[r2SCAN] CuCoTi2 (#156): net magnetization = 0.00 μB/atom
[PBE] K2PdSe2 (Immm): computed min. direct gap = 1.25 eV
[the Bethe-Salpeter equation (on r²SCAN's bands)] weberite-type Na2Te2O7: lowest singlet exciton binding energy from the Bethe–Salpeter equation = 0.542 eV, first bright exciton energy above S_1 = 537 meV, splitting between the lowest singlet and the first non-dark singlet = 472 meV
[r²SCAN+rVV10] BeMn4Zr2N2 (#40): formation energy from the elements = -0.85 eV per atom
[r²SCAN+U] OsAlMn2O6 (#14): crystal density = 7.04 g/cc, energy above the convex hull of competing phases = 50 meV per atom
[r²SCANh] CdNa2GeO4 (#121): net magnetization = 0.00 μB/atom
[r²SCAN+U] Y2SrO4 (#227): computed min. direct gap = 4.59 eV [expt.: Y2SrO4 (Pnma): band gap = 6.1 eV (vacuum-ultraviolet reflectance)]
[r2SCAN] CaNaP (#189): formation energy from the elements = -0.97 eV per atom
[r²SCAN+rVV10] CuBiBa2Se4 (#122): net magnetization = 0.00 μB/atom
[HSEsol] MgCu2SiTe4 (#82): computed min. direct gap = 1.64 eV, crystal density = 5.26 g/cc, energy above the convex hull of competing phases = 16 meV per atom
[r2SCAN] KTiS2 (P63/mmc): computed band gap E_g = 0.00 eV
[HSEsol] ordered Cs0.8Rb0.2Br (#123): formation energy from the elements = -1.91 eV per atom
[r2SCAN] Pt8Ir (#148), NM calculation: formation energy from the elements = 0.03 eV per atom
[r2SCAN] ordered LaHg1.5Cd0.5 (#191): crystal density = 10.30 g/cc, cohesion energy = 2.27 eV per atom, electronic DOS g(E_F) = 0.71 per eV per atom
[r2SCAN] ZnSiO3 (#9), NM calculation: average volume per atom = 13.3 Å³/atom [expt.: ZnSiO3 (C2/c): volume = 11.05 Å³/atom (diffraction)]
[r2SCAN] Cs2CuF6 (I4/mmm): average volume per atom = 19.8 Å³/atom [expt.: Cs2CuF6 (Fm-3m): volume = 19.41 Å³/atom (diffraction)]
[r²SCAN+rVV10] CsSmMnSe3 (Cmcm): formation energy from the elements = -1.69 eV per atom
[PBE] Nb3ZrO6 (#148): bulk modulus K = 134 GPa
[r2SCAN] Co2TiSi (Fm-3m): G-modulus = 117 GPa, Young's modulus = 298 GPa
[r²SCAN+U] CaFe2O4 (P-6): bulk modulus K = 172 GPa [expt.: CaFe2O4 (Pnma): bulk modulus = 181 GPa (synchrotron powder diffraction in a diamond anvil cell)]
[r2SCAN] BiLaSb4 (#11): average volume per atom = 32.7 Å³/atom
[HSE06] SrGe2O5 (#64): net magnetization = 0.00 μB/atom
[r2SCAN] TcLi2F6 (#162): computed min. direct gap = 2.85 eV
[r2SCAN] Ti3Ni2Al11 (I4/mmm): net magnetization = 0.00 μB/atom